With B3LYP, we obtain for tetragonal ordered Ba0.875Sr0.125WO4 [I-4] a volume of 17.3 Å³ per atom.
With r²SCAN+U, we obtain for cubic CaFe3O12Ti4 [Im-3] (remark: the magnetic order is undecided) a highest magnetic moment on any atom of 3.42 μ_B, a net magnetization of 0.67 T and an energy of the lowest non-ferromagnetic order relative to the ferromagnetic state of 0.0 meV per magnetic atom. In experiments on it, the ordered moment is 3.78 μB (for Fe, 1.5 K, neutron powder diffraction).
Calculations on triclinic O8Ti5 [P1] with r2SCAN yield a volume of 10.5 Å³ per atom.
With DD-RSH-CAM with spin-orbit coupling, we obtain for monoclinic O6Sc3Y [P21/m] a theoretical band-gap energy of 5.42 eV.
With r²SCAN, against HSE06's band edges, we obtain for Cu(i) in rhombohedral InO6Y3 [R-3] an EC − ED of 1.02 eV, an EA − EV of 4.39 eV and a deepest defect energy level (above the VBM or below the CBM, whichever is closer) of 1.62 eV.
Calculations on triclinic ordered BiIn0.875Al0.125O3 [P1] with r²SCANh yield a theoretical band gap with SOC of 3.74 eV, a crystal density of 8.63 g/cm^3 and a signed distance to the hull of all other phases (positive above) of 54 meV/atom.
Calculations on rhombohedral Gd2LuNi9 [R-3m] with r2SCAN yield an rms group velocity of electrons at the Fermi energy of 2.58 10⁵ m/s, a plasma frequency ωp along a of 3.09 eV, a b-axis plasma energy ħω_p of 3.09 eV and an intraband plasma frequency for c-axis polarisation of 2.47 eV.
With r2SCAN, we obtain for triclinic La8O26Si5Sr2Ti [P1] a formation enthalpy of -3.56 eV atom⁻¹.
With r2SCAN, we obtain for the (201) surface plane of cubic MnSiV6 [Pm-3] an electron work function of 4.40 eV.
With HSE06, we obtain for monoclinic ordered CuAlTe1.5Se0.5 [C2] a formation enthalpy of -0.58 eV atom⁻¹.
With HSE06, we obtain for cubic Er2MgTe4 [Fd-3m] (remark: 4f levels left out) a theoretical minimum vertical gap between the valence and conduction bands of 1.29 eV and a theoretical band gap with SOC of 0.99 eV.
With r2SCAN, we obtain for a single silver impurity atom in tetragonal Mo3Si4 [I4/mmm] an enthalpy of solution of Ag of 2.65 eV, a solution enthalpy ΔH_sol of Ag at the solid solubility limit of 2.65 eV and a volume change per Ag solute atom of 5.3 Å3.